SbOF3 (space group P21/c)
functional: r2SCAN+rVV10 shifted to the HSE06 gap
refractive index at long wavelengths: 1.62
electronic permittivity: 2.63
refractive index at 589 nm: 1.64
birefringence at long wavelengths: 0.080
birefringence at 589 nm: 0.082
Abbe number: 42

Rb4As2Se5 (space group Cm, No. 8)
functional: r2SCAN+rVV10 shifted to the HSE06 gap
refractive index at long wavelengths: 2.08
electronic permittivity: 4.34
refractive index at 589 nm: 2.24
birefringence at long wavelengths: 0.205
birefringence at 589 nm: 0.282
onset of direct absorption at 1 per μm: 2.64 eV

Fe3(PO4)2(OH)3 (space group Pbcn, No. 60)
functional: r2SCAN+U shifted to the HSE06 gap
refractive index at long wavelengths: 1.87
electronic permittivity: 3.49
refractive index at 589 nm: 1.93
birefringence at long wavelengths: 0.076
birefringence at 589 nm: 0.090
Abbe number: 18

β-SnSe (space group Cmcm)
functional: r2SCAN+rVV10 shifted to the HSE06 gap
refractive index at long wavelengths: 4.58
electronic permittivity: 21.0
refractive index at 589 nm: 5.85
birefringence at long wavelengths: 1.273
birefringence at 589 nm: 2.475
onset of direct absorption at 1 per μm: 0.78 eV
observed: SnSe (Pnma): refractive index = 3.595 (long-wavelength limit, n infinity), electronic permittivity = 18 (single crystal, along b, 295 K, far-infrared reflectance)

Rb2Ca(SeO3)2 (space group R-3m, No. 166)
functional: r2SCAN shifted to the HSE06 gap
refractive index at long wavelengths: 1.72
electronic permittivity: 2.98
refractive index at 589 nm: 1.75
birefringence at long wavelengths: 0.132
birefringence at 589 nm: 0.143
Abbe number: 43

C13H17NO4S (space group P2_1, No. 4)
functional: r2SCAN+rVV10 shifted to the HSE06 gap
refractive index at long wavelengths: 1.67
electronic permittivity: 2.78
refractive index at 589 nm: 1.69
birefringence at long wavelengths: 0.144
birefringence at 589 nm: 0.163
Abbe number: 36

Cs2SrTiCl6 (space group Fm-3m, No. 225)
functional: r2SCAN+U+rVV10 shifted to the HSE06 gap
refractive index at long wavelengths: 1.71
electronic permittivity: 2.92
refractive index at 589 nm: 1.74
Abbe number: 34
onset of direct absorption at 1 per μm: 2.87 eV
computed onset above band gap: 0.20 eV

KCuPO4 (potassium copper phosphate) (space group Cmce, No. 64)
functional: r2SCAN shifted to the HSE06 gap
refractive index at long wavelengths: 1.66
electronic permittivity: 2.75
refractive index at 589 nm: 1.70
birefringence at long wavelengths: 0.092
birefringence at 589 nm: 0.121
Abbe number: 23

MgCrVS4 (space group Imma, No. 74)
functional: r2SCAN shifted to the HSE06 gap
refractive index at long wavelengths: 2.69
electronic permittivity: 7.23
refractive index at 589 nm: 2.73
birefringence at long wavelengths: 0.315
birefringence at 589 nm: 0.328
onset of direct absorption at 1 per μm: 1.74 eV

CoTcCl6 (space group C2/m, No. 12)
functional: r2SCAN+U+rVV10 shifted to the HSE06 gap
refractive index at long wavelengths: 2.03
electronic permittivity: 4.14
refractive index at 589 nm: 2.13
birefringence at long wavelengths: 0.144
birefringence at 589 nm: 0.173
Abbe number: 12

Na3Sc2TiTe6 (space group C2/m)
functional: r2SCAN+rVV10 shifted to the HSE06 gap
refractive index at long wavelengths: 2.90
electronic permittivity: 8.40
refractive index at 589 nm: 3.44
birefringence at long wavelengths: 0.395
birefringence at 589 nm: 0.752
onset of direct absorption at 1 per μm: 1.28 eV

MgTa2Rh3Sb3 (space group Cc, No. 9)
functional: r2SCAN shifted to the HSE06 gap
refractive index at long wavelengths: 3.88
electronic permittivity: 15.1
refractive index at 589 nm: 5.04
birefringence at long wavelengths: 0.019
birefringence at 589 nm: 0.259
onset of direct absorption at 1 per μm: 1.99 eV

RbPbLaBr6 (space group P-31c, No. 163)
functional: r2SCAN shifted to the HSE06 gap + spin-orbit coupling
refractive index at long wavelengths: 1.82
electronic permittivity: 3.32
refractive index at 589 nm: 1.87
birefringence at long wavelengths: 0.038
birefringence at 589 nm: 0.045
Abbe number: 23

C24H20N4 (space group I-42m, No. 121)
functional: r2SCAN+rVV10 shifted to the HSE06 gap
refractive index at long wavelengths: 1.82
electronic permittivity: 3.33
refractive index at 589 nm: 1.88
birefringence at long wavelengths: 0.351
birefringence at 589 nm: 0.408
Abbe number: 19

HfVSi2O7 (space group C2, No. 5)
functional: r2SCAN+U shifted to the HSE06 gap
refractive index at long wavelengths: 1.79
electronic permittivity: 3.21
refractive index at 589 nm: 1.82
birefringence at long wavelengths: 0.050
birefringence at 589 nm: 0.056
Abbe number: 43

MnHC2O3 (space group P2_1/c, No. 14)
functional: r2SCAN shifted to the HSE06 gap
refractive index at long wavelengths: 1.93
electronic permittivity: 3.71
refractive index at 589 nm: 2.02
birefringence at long wavelengths: 0.361
birefringence at 589 nm: 0.446
Abbe number: 10

SrSbAsO6 (space group P312, No. 149)
functional: r2SCAN shifted to the HSE06 gap
refractive index at long wavelengths: 1.79
electronic permittivity: 3.21
refractive index at 589 nm: 1.81
birefringence at long wavelengths: 0.051
birefringence at 589 nm: 0.055
Abbe number: 49

CaMgGe (space group Pnma, No. 62)
functional: r2SCAN shifted to the HSE06 gap
refractive index at long wavelengths: 3.98
electronic permittivity: 15.8
refractive index at 589 nm: 5.31
birefringence at long wavelengths: 0.224
birefringence at 589 nm: 1.149
onset of direct absorption at 1 per μm: 1.09 eV

MoO2(TeO3) (space group P2_1/c, No. 14)
functional: r2SCAN+rVV10 shifted to the HSE06 gap
refractive index at long wavelengths: 2.27
electronic permittivity: 5.17
refractive index at 589 nm: 2.37
birefringence at long wavelengths: 0.287
birefringence at 589 nm: 0.336
Abbe number: 19

MgNpCl6 (space group R-3, No. 148)
functional: r2SCAN+rVV10 shifted to the HSE06 gap
refractive index at long wavelengths: 1.84
electronic permittivity: 3.39
refractive index at 589 nm: 1.88
birefringence at long wavelengths: 0.010
birefringence at 589 nm: 0.013
Abbe number: 27

RbCaVBr6 (space group P312, No. 149)
functional: r2SCAN+U+rVV10 shifted to the HSE06 gap
refractive index at long wavelengths: 1.76
electronic permittivity: 3.10
refractive index at 589 nm: 1.81
birefringence at long wavelengths: 0.021
birefringence at 589 nm: 0.027
Abbe number: 17

Fe4O2(O3)(AsO4)3(O2)2 (space group Cmm2, No. 35)
functional: r2SCAN+U shifted to the HSE06 gap
refractive index at long wavelengths: 1.62
electronic permittivity: 2.61
refractive index at 589 nm: 1.66
birefringence at long wavelengths: 0.121
birefringence at 589 nm: 0.155
Abbe number: 16

TlHgZrF7 (space group Cmcm, No. 63)
functional: r2SCAN shifted to the HSE06 gap
refractive index at long wavelengths: 1.64
electronic permittivity: 2.70
refractive index at 589 nm: 1.66
birefringence at long wavelengths: 0.018
birefringence at 589 nm: 0.021
Abbe number: 45

C9H16N2O3 (space group P-1, No. 2)
functional: r2SCAN+rVV10 shifted to the HSE06 gap
refractive index at long wavelengths: 1.61
electronic permittivity: 2.58
refractive index at 589 nm: 1.62
birefringence at long wavelengths: 0.155
birefringence at 589 nm: 0.166
Abbe number: 52

C15H17FN2O2 (space group P-1, No. 2)
functional: r2SCAN+rVV10 shifted to the HSE06 gap
refractive index at long wavelengths: 1.75
electronic permittivity: 3.07
refractive index at 589 nm: 1.80
birefringence at long wavelengths: 0.316
birefringence at 589 nm: 0.371
Abbe number: 19

C16H10Cl2N2O4 (space group P2_1/c, No. 14)
functional: r2SCAN+rVV10 shifted to the HSE06 gap
refractive index at long wavelengths: 1.98
electronic permittivity: 3.92
birefringence at long wavelengths: 0.458
birefringence at 589 nm: 2.054
onset of direct absorption at 1 per μm: 1.85 eV
computed onset above band gap: 0.04 eV

Cu2ZrSeS2 (space group C2/m, No. 12)
functional: r2SCAN shifted to the HSE06 gap
refractive index at long wavelengths: 3.05
electronic permittivity: 9.28
refractive index at 589 nm: 3.63
birefringence at long wavelengths: 0.073
birefringence at 589 nm: 0.129
onset of direct absorption at 1 per μm: 1.55 eV

KPbBiSe3 (space group P21/m)
functional: r2SCAN shifted to the HSE06 gap + spin-orbit coupling
refractive index at long wavelengths: 3.52
electronic permittivity: 12.4
refractive index at 589 nm: 4.29
birefringence at long wavelengths: 0.297
birefringence at 589 nm: 0.474
onset of direct absorption at 1 per μm: 1.15 eV

Na6TeO6 (space group R-3)
functional: r2SCAN shifted to the HSE06 gap
refractive index at long wavelengths: 1.66
electronic permittivity: 2.74
refractive index at 589 nm: 1.69
birefringence at long wavelengths: 0.042
birefringence at 589 nm: 0.047
Abbe number: 30

Cs2PbMgI6 (space group Fm-3m, No. 225)
functional: r2SCAN+rVV10 shifted to the HSE06 gap
refractive index at long wavelengths: 2.09
electronic permittivity: 4.35
refractive index at 589 nm: 2.21
Abbe number: 11
onset of direct absorption at 1 per μm: 3.24 eV
computed onset above band gap: 0.44 eV

Ba6Bi2PN (space group P2_1/c, No. 14)
functional: r2SCAN+rVV10 shifted to the HSE06 gap
refractive index at long wavelengths: 2.91
electronic permittivity: 8.48
refractive index at 589 nm: 3.89
birefringence at long wavelengths: 0.056
birefringence at 589 nm: 0.213
onset of direct absorption at 1 per μm: 1.53 eV

Rb2Pd3US6 (space group Fmmm)
functional: r2SCAN shifted to the HSE06 gap
refractive index at long wavelengths: 2.50
electronic permittivity: 6.24
refractive index at 589 nm: 2.37
birefringence at long wavelengths: 0.274
birefringence at 589 nm: 0.099
onset of direct absorption at 1 per μm: 1.79 eV